Simulation summary

[HSEsol] CdZn5Se3Te3 in P3m1: theoretical minimum direct band gap = 0.892 eV
[hybrid DFT (HSE06)] CuGaSeTe in Cc: theoretical minimum direct band gap = 1.296 eV; vs experiment: CuGaSeTe (I-42d): band gap = 1.4 eV (film, optical transmittance and reflectance)
[GW (G0W0@PBE)] InGaAlP3 in Imm2, +2% biaxial strain in the (001) plane: theoretical minimum direct band gap = 1.953 eV
[HSE06@PBE] ordered Mg0.25Zn0.75O in P3m1: theoretical minimum direct band gap = 2.883 eV; vs experiment: Mg0.25Zn0.75O (alloy, P63mc): band gap = 3.83 eV (film, optical absorption)
[HSE06@PBE] GeSiO4 in F-43m: theoretical minimum direct band gap = 6.000 eV
[DFT (PBEsol)] NaScTe2 in I4/mcm, on the lattice of NaAlTe2: theoretical minimum direct band gap = 0.769 eV
[WC] ordered In0.25Ga0.25Al0.5As0.25P0.5Sb0.25 in Pm, +2.25% shear strain between [001] and [010]: theoretical minimum direct band gap = 0.236 eV
[DFT (PBE)] MoSn2 in P6222 (remark: doubtful: the gap is so narrow that the bands may be crossed or inverted): theoretical minimum direct band gap = 0.249 eV